formula & space group & system & functional & remark & volume [Å³ per atom] & measured \\
\hline
Sn3SiO8 & C2/m & +0.5% biaxial strain parallel to (001) & r2SCAN meta-GGA & - & 11 & - \\
Mg2TiGeO6 & R3 & +1.2% biaxial strain parallel to (0001) & rigid-ion Morse (force field) & - & 10 & - \\
BaMnPb2 & I4/mmm & - & PET-OMat-S (machine-learned potential) & not the ground state & 34 & - \\
Cd2ZnSe3 & P3m1 & - & r2SCAN+D3(BJ) & - & 26 & - \\
SiGe & C2/c & - & PET-MAD-S 1.6 (machine-learned potential) & - & 21 & - \\
La3MnAl2O9 & P4/mmm & - & GGA-PBE & - & 11 & - \\
HgS & P63mc & - & GGA-PBE & - & 27 & HgS (F-43m): volume = 25.05 Å³/atom (diffraction) \\
TaNbP2 & Pmmn & - & SevenNet-l3i5 (machine-learned potential) & - & 16 & - \\
AuAg3 & Cmmm & +1.5% strain applied along the [001] axis & EAM (force field) & - & 17 & - \\
tetradymite-type Sb2SeTe2 & R-3m & +2.25% biaxial strain in the (0001) plane & PBE+D3(BJ) & - & 30 & unstrained Sb2SeTe2 (R-3m): volume = 30.32 Å³/atom (302 K, diffraction) \\
Ta7NbC8 & C2/m & +2% biaxial strain parallel to (001) & PET-OMat-S (machine-learned potential) & - & 12 & - \\
Sr3CaSe4 & Cmmm & -2.4% biaxial strain parallel to (001) & GGA-PBE & - & 29 & - \\
ZrMoCN & R3m & - & GGA-PBE & - & 11 & - \\
BaSrZr2O6 & Amm2 & +0.5% biaxial strain parallel to (001) & rigid-ion Morse (force field) & doubtful & 15 & - \\
TaMoW2CN3 & P3m1 & - & GGA-PBE & - & 10 & - \\
InGa3Al2As6 & P3m1 & - & SevenNet-0 (machine-learned potential) & - & 25 & - \\
InGa5As2N8 & P-42m & - & GFN1-xTB (tight binding) & - & 14 & - \\
Zn3S2Se & P3m1 & -1.5% biaxial strain parallel to (0001) & PET-MAD-S 1.6 (machine-learned potential) & - & 20 & - \\
tetragonal K2SnBr6 & P4/mnc & - & GGA-PBE & - & 36 & - \\
AlBSb2 & P-6m2 & - & rVV10 & - & 30 & - \\
Ba3SnTi2O9 & P4/mmm & pressurized to 4 GPa & WC & - & 13 & - \\
AuAgSn3 & C2 & - & GGA-PBEsol & - & 24 & - \\
AlB3P4 & P-43m & +1.5% uniaxial strain along [111] & PET-MAD-S 1.6 (machine-learned potential) & - & 14 & - \\
K2NiF4-type Sr2TiO4 & - & - & PET-OMat-S (machine-learned potential) & - & 14 & volume = 13.58 Å³/atom (diffraction) \\